Simulation summary

Sn4S6TeSe [P1]
functional: SevenNet-l3i5+D3(BJ) (machine-learned potential)
E_f: -0.45 eV per atom

TiRb2Br4Cl2 [I4/mmm]
functional: DFT-LDA
remark: doubtful: it includes the strain energy of another functional's geometry
E_f: -1.85 eV per atom

AlWNb6 [Pm-3]
functional: r2SCAN meta-GGA
E_f: -0.14 eV per atom

ScSbO3 [R3m]
functional: r2SCAN meta-GGA
E_f: -2.62 eV per atom

Al2GaBP4 [P3m1]
functional: DFT-LDA
E_f: -0.30 eV per atom

Ir3RbCs2S6 [Cm]
functional: DFT-LDA
E_f: -0.95 eV per atom

BaCaMg4Sb2Bi2 [Cm]
functional: DFT-LDA
E_f: -0.71 eV per atom

V5TiC3 [R3]
functional: r2SCAN meta-GGA
E_f: -0.61 eV per atom

AgK3C4N4 [R3c]
functional: DFT (PBEsol)
E_f: -0.12 eV per atom

SnGa2CdAs4 [I-42m]
functional: r²SCAN+D3(BJ)
remark: doubtful: it includes the strain energy of another functional's geometry
E_f: -0.29 eV per atom

Sn2Ru2ZrHf [P-4m2]
functional: HSE06 hybrid DFT
E_f: -0.40 eV per atom

Cd4ZnTe5 [I-4m2]
functional: N12
E_f: -0.38 eV per atom

scandium aluminate [R32]
functional: r2SCAN meta-GGA
E_f: -3.49 eV per atom

ZnHg2CdTe4 [P3m1]
functional: PET-OMat-S+D3(BJ) (machine-learned potential)
E_f: -0.21 eV per atom

Sn2PdCu5 [I4/mmm]
functional: vdW-DF-cx
remark: doubtful: it includes the strain energy of another functional's geometry
E_f: -0.05 eV per atom

arsenic trisulfide [Pnma]
functional: r²SCAN+D3(BJ)-ATM
E_f: -0.19 eV per atom
observed: As2S3 (P21/c): formation enthalpy = -92 kJ/mol (with the value derived for the crystal, at 298 K, by fluorine combustion calorimetry)